Simulation summary

With r²SCAN+rVV10, we obtain for orthorhombic InS a shear modulus of 22 GPa and a Young's modulus of 54 GPa.

Calculations on the (110) face of Sc3Al5O12 (Ia-3d) with the study of adsorption in HSE06 (starting from r²SCAN's structures) yield an adsorption energy of F by HSE06 of -0.73 eV.

With HSE06, we obtain for Cs2Mg(SeO4)2·6H2O Tutton's salt a computed least direct gap of 6.19 eV and a computed band gap with spin-orbit coupling of 6.18 eV.

Calculations on Cu2SnSeS2 (Cmc2_1) with HSE06 yield a computed least direct gap of 0.59 eV.

With r²SCAN, we obtain for CdRe2O8 (P-3m1) an energy of formation of -1.71 eV per atom.

Calculations on the (001) face of InNbTeO5(TeO3) (Pca2_1) with r²SCAN+rVV10 (remark: may be polar) yield a surface energy of 1.22 J/m².

With HSE06, we obtain for Sr2GeSe4 (P2_1/m) a computed least direct gap of 2.30 eV. Measurements on Sr2GeSe4 (Ama2) find a band gap of 2.0 eV (optical).

With r²SCAN, we obtain for Nd5AgTe4 (Immm) a volume of 31.6 Å³ per atom.

Calculations on AgSbBr4 (P2/c) with r²SCAN+rVV10 yield a density of 4.96 g/cm³, an energy above competing phases of 12 meV/atom and a cohesive energy of 2.54 eV/atom.

With r²SCAN, we obtain for the (01-1) face of La27Ir17Si (P1) a surface energy of 0.78 J/m².

Calculations on Ba7W16SbO48 (P1) with r²SCAN+U yield an energy of formation of -2.37 eV per atom.

Calculations on Ba3Te4O11 (P-1) with r²SCAN yield a density of 5.42 g/cm³, an energy above competing phases of -16 meV/atom and a cohesive energy of 4.53 eV/atom.

Calculations on SrZn2As2 (Pnma) with HSE06 yield a computed least direct gap of 1.11 eV.

Calculations on Sc3AgGa2 (P-3m1) with r²SCAN yield an energy of formation of -0.54 eV per atom.

With r²SCAN+rVV10, we obtain for the (110) face of ZnAlON (Pmn2_1) a semilocal ionisation energy of 6.17 eV and a semilocal electron affinity of 3.49 eV.

Calculations on Tl3TaTe4 (I-43m) with r²SCAN yield a density of 7.29 g/cm³, an energy above competing phases of -25 meV/atom and a cohesive energy of 3.31 eV/atom.

Calculations on TaPt6Zn (P4/mmm) with r²SCAN yield a volume of 15.2 Å³ per atom.

Calculations on perovskite YScO3 with HSE06 yield a computed band gap of 6.37 eV. Measurements on YScO3 (amorphous) find a band gap of 6.0 eV (film).

Calculations on the (116) surface of DyNi2P2 (I4/mmm) (no spin) with r²SCAN yield a surface energy of 1.30 J/m².

With r²SCAN+rVV10, we obtain for TbCoO3 (Pnma) a shear modulus of 107 GPa and a Young's modulus of 278 GPa.

With r²SCAN+rVV10, we obtain for Sb2Se2S (Pnma) a net moment of 0.00 μB per atom.

Calculations on the (001) face of Nb12O29 (C2/m) with r²SCAN yield a surface energy of 0.58 J/m².

Calculations on Au3TiTe4 (P-43m) with r²SCAN+rVV10 yield a density of 8.18 g/cm³, an energy above competing phases of 57 meV/atom, a cohesive energy of 3.55 eV/atom and a states at Fermi level of 0.64 per eV per atom.

Calculations on a vacancy on the Mg sublattice (VMg) in MgGa2SiN4 (I-42m) with the study of a defect in HSE06 (with r²SCAN's lattice and size correction) yield a defect's donor level by HSE06, below the conduction-band bottom of 3.36 eV, a defect's acceptor level by HSE06, above the valence-band top of 1.52 eV and a defect's deepest level by HSE06, from the nearer band edge of 1.79 eV.